DFT results

ordered Rb0.5Na0.5O in P63/mmc, No. 194; r2SCAN; theoretical density: 3.48 g cm⁻³; decomposition energy (negative if stable): 15 meV per atom; cohesive energy (E_coh): 3.02 eV/atom
ScNi3H in Pm-3m, No. 221; r2SCAN; atomic volume: 10.2 Å^3/atom
delafossite AgScO2 in R-3m; DD-r2SCANH with spin-orbit coupling; theoretical energy gap: 4.00 eV [experiment: optical gap 3.8 eV (powder, diffuse reflectance)]
ZnS2 in P-421m, neutral Zn vacancy, Zn-rich; r2SCAN; E_form: 3.47 eV
MoSe2 containing 10^17.5 Sb atoms/cm³, grown at 1025 °C and anion richness 0.35 (0 = anion-poor, 1 = anion-rich); r2SCAN; log₁₀ of the free-hole density nh in cm⁻³: 17.24; acceptor level measured from the valence-band edge: 0.105 eV; decimal logarithm of the solubility in atoms per cubic centimetre: 18.03; thermodynamic supersaturation: -0.141 eV
TiC on 3 nm HfO2 and 0.7 nm SiO2, oxygen plane with 3 vacant, contact plane with 4 vacant, second plane with 2 O; PBEsol rigid separation; work of separation (WoS): 9.52 J m-2
CaPdAl2 in Cmcm, No. 63; r2SCAN; net spin moment: 0.00 μB per atom
Ni2Cu3Zn in P4mm; r2SCAN; formation energy from the elements: -0.03 eV/atom
CaRuF6 in R-3; r2SCAN; elongation of the Wulff polyhedron: 1.14; degree of flatness of the equilibrium particle shape: 1; percentage of total facet area from the dominant form in the equilibrium morphology: 100 %; mean specific surface energy of the Wulff polyhedron: 0.29 J m-2; formation energy of a 5 nm nanoparticle: -2.801 eV/atom; Wadell sphericity of the Wulff polyhedron: 0.80
Sr2LaCu4(0001) surface in R-3m, No. 166; PBE; work function: 2.66 eV
SnSiS4 in C2/m; r2SCAN+rVV10; net spin moment: 0.00 μB per atom
CaYCuI6 in P312, (0001) surface; r2SCAN+rVV10; ionization energy: 5.45 eV